According to the study of a defect (r2SCAN+rVV10, against HSE06's band edges), interstitial H in SnS (P213) has a mid-gap defect formation energy in the most favourable chemical-potential limit of 1.52 eV.
According to PBEsol, CuCdSb (F-43m) has a calculated energy band gap of 0.00 eV.
At the r2SCAN, with faces that a learned potential relaxed and DFT didn't level, tetragonal K2Si2O5 (I4/mcm, tetragonal) shows a 5 nm particle formation energy from slabs optimized with a machine learning potential rather than DFT of -2.577 eV atom⁻¹.
At the r2SCAN level, Hf8CuAu3 (P4/mmm) shows a calculated energy band gap of 0.00 eV.
At the r2SCAN+rVV10 level, rhombohedral NaSc6RhI12 (R-3, rhombohedral) shows a density ρ of 4.82 g/cm³, an E_compound − E_competing phases of 17 meV atom⁻¹ and a cohesive energy per atom of 3.80 eV atom⁻¹.
At the PBEsol level, the (001) surface of tetragonal Ti2ReN4 (P4/nmm, tetragonal) shows a workfunction of 5.88 eV.
At the r2SCAN level, trigonal Ni3In2Sb (P3m1, trigonal) shows a bulk modulus B0 of 119 GPa.
According to PBEsol, orthorhombic Pt4CuAl (Cmmm, orthorhombic) has a density ρ of 17.13 g/cm³, an E_compound − E_competing phases of 23 meV atom⁻¹ and a total DOS at the Fermi energy of 0.53 per eV per atom.
According to r2SCAN+rVV10, stannite-type Cu2HgGeTe4 has a V/N of 28.2 Å^3/atom.
According to r2SCAN, tetragonal Ti8AlSi3 (P422, tetragonal) has a V/N of 15.8 Å^3/atom.
At the DD-r2SCANH with spin-orbit coupling level, monoclinic SrCa2Al2N4 (C2, monoclinic) shows a calculated energy band gap of 4.16 eV.
At the the study of a defect in HSE06 (on r2SCAN's structures) level, Se vacancy in RbK3Cu12Se8 (R-3m) shows a depth of the deepest anion vacancy level from the nearest band edge (HSE06) of 0.12 eV and a HSE06 donor charge transition level below the conduction band minimum of 1.91 eV.
At the r2SCAN level, monoclinic Sn9As6OSe2 (Cm, monoclinic) shows a V/N of 25.2 Å^3/atom.
According to r2SCAN+rVV10, tetragonal Ag5Bi4Se4S5 (I4/mmm, tetragonal) has an E_form of -0.24 eV atom⁻¹.
At the r2SCAN level, trigonal Ti3W4C7 (P3m1, trigonal) shows a shear modulus G of 239 GPa and a modulus of elasticity in tension of 579 GPa.
According to r2SCAN, the (0001) surface of rhombohedral ScGe6Te2 (R-3m, rhombohedral) has a workfunction of 5.51 eV.
At the r2SCAN level, Hf4Ni15Sn (P4/mmm) shows a magnetization M of 0.00 μB/atom.
At the HSEsol level, CaPm31N31S (P1) (remark: 4f levels left out) shows a calculated energy band gap of 0.75 eV.
According to r2SCAN, trigonal Ga8Sn3O16 (P-3m1, trigonal) has a density ρ of 5.31 g/cm³, an E_compound − E_competing phases of 68 meV atom⁻¹ and a cohesive energy per atom of 4.78 eV atom⁻¹.
At the r2SCAN+rVV10 level, tetragonal Cu2S (P43212, tetragonal) shows a bulk modulus B0 of 108 GPa.
At the r2SCAN level, the (0001) surface of trigonal Nd6Mg3GeSe14 (P3, trigonal) (remark: may be polar) shows a surface energy γ of 0.59 J/m^2.
At the a hybrid's calculation of manganese's light (HSE06 ΔSCF on r2SCAN+U's structure, scaled to measurement) level, monoclinic MgZnGaS3Cl (P21/m, monoclinic) shows an Eem(Mn²⁺) of 1.8 eV.
According to HSE06, monoclinic CsSc3Nb2W2O16 (P2/c, monoclinic) has a calculated smallest direct band-gap energy Eg,dir of 4.92 eV, a calculated electronic band gap Eg with SOC included of 4.89 eV, a density ρ of 5.78 g/cm³ and an E_compound − E_competing phases of 41 meV atom⁻¹.
At the r2SCAN level, CsPd2Pt4Si4 (I4/mmm) shows a density ρ of 9.62 g/cm³, an E_compound − E_competing phases of 68 meV atom⁻¹, a cohesive energy per atom of 5.18 eV atom⁻¹ and a total DOS at the Fermi energy of 0.24 per eV per atom.